DFT results

Q: What does r2SCAN+rVV10 shifted to the HSE06 gap give for Li3ScPu2Te6 in C2/m?
A: The RI (long-wavelength limit) is 2.77, the ε∞ is 7.69, the refractive index at 589 nm is 3.19, the long-wavelength refractive-index anisotropy is 0.211, the birefringence value (Δn) at λ = 589 nm is 0.395 and the direct-transition absorption onset at α = 1 × 10⁴ cm⁻¹ is 1.96 eV.

As measured, DyVO4 (I41/a) has a bulk modulus of 153 GPa (powder, high-pressure XRD in boron nitride).
Task: estimate the DFT-r2SCAN result for DyVO4 in I41/a.
Answer: bulk modulus 162 GPa